DFT-PBEsol predicts that trigonal NaRbTeCl6 (P312, trigonal) has a volume of 33.1 Å³/atom.
BEEF-vdW gives tetragonal In2CoSc3 (P4/mmm, tetragonal) a volume of 20.4 Å³/atom.
DFT-r2SCAN gives tetragonal CdPtW (P4/nmm, tetragonal) (-3% biaxial strain in the (001) plane) a volume of 16.3 Å³/atom.
DFT (LDA) predicts that Hf3S5Te (P31m) has a volume of 22.6 Å³/atom.
DFT-PBEsol gives rhombohedral MgSr4Te5 (R-3m, rhombohedral) a volume of 33.8 Å³/atom.
HISS gives rhombohedral MgPbC2O6 (R-3, rhombohedral) a volume of 11.6 Å³/atom.
DFT-HSE06 predicts that NiAs-type SnIr (P63/mmc, hexagonal) has a volume of 19.2 Å³/atom. Experimentally, it has a volume of 19.05 Å³/atom (diffraction).
MS-PBEl gives trigonal SnAl2Rh2 (P-3m1, trigonal) a volume of 16.8 Å³/atom.
DFT-r2SCAN predicts that orthorhombic In2AlZn3Y3La3 (Imm2, orthorhombic) has a volume of 26.5 Å³/atom.
DFT-PBEsol gives tetragonal Ga3La2Ca (P4/mmm, tetragonal) a volume of 24.9 Å³/atom.
DFT-PBEsol predicts that triclinic SnAu3Ag2 (P1, triclinic) has a volume of 17.7 Å³/atom.
SG4 predicts that tetragonal Zn2HgCdSe4 (P-42m, tetragonal) has a volume of 25.3 Å³/atom.
HISS gives MoPt2Au2 (P-3m1) (+1% uniaxial strain along [1-100]) a volume of 16.0 Å³/atom.
HSE12s+SOC predicts that triclinic W4Ti (P-1, triclinic) has a volume of 15.8 Å³/atom.
DFT-HSE06 gives trigonal SnNiAuPd (P3m1, trigonal) a volume of 18.1 Å³/atom.
r2SCAN+SOC predicts that Nb3Rh (Pm-3n) (+0.75% biaxial strain in the (001) plane) has a volume of 17.2 Å³/atom. In the lab, unstrained Nb3Rh (Pm-3n) shows a volume of 16.73 Å³/atom (diffraction).
vdW-DF3-opt1 gives BeO (F-43m) (at 4 GPa) a volume of 6.7 Å³/atom. In the lab, BeO (P63mc) at ambient pressure shows a volume of 6.90 Å³/atom (diffraction).
DFT-r2SCAN predicts that hexagonal Zn3Rh2Ba (P6/mmm, hexagonal) has a volume of 18.9 Å³/atom.
DFT-r2SCAN predicts that hexagonal Ag3Pd (P63/mmc, hexagonal) has a volume of 16.6 Å³/atom.
DFT-HSE06 predicts that orthorhombic VTaN2 (Pmm2, orthorhombic) has a volume of 9.6 Å³/atom.
DFT-r2SCAN gives tetragonal Rh4TiZn3 (P4/mmm, tetragonal) a volume of 13.5 Å³/atom.
CAM-B3LYP gives tetragonal SnAg2BeTe4 (I-4, tetragonal) a volume of 30.8 Å³/atom.
PET-MAD-S 1.6 (machine-learned potential) predicts that tetragonal Mg2Hg2Se3Te (P-4m2, tetragonal) (+1.6% biaxial strain in the (100) plane) has a volume of 29.9 Å³/atom.
DFT-r2SCAN predicts that trigonal Ga3In3As2Sb4 (P3m1, trigonal) has a volume of 29.9 Å³/atom.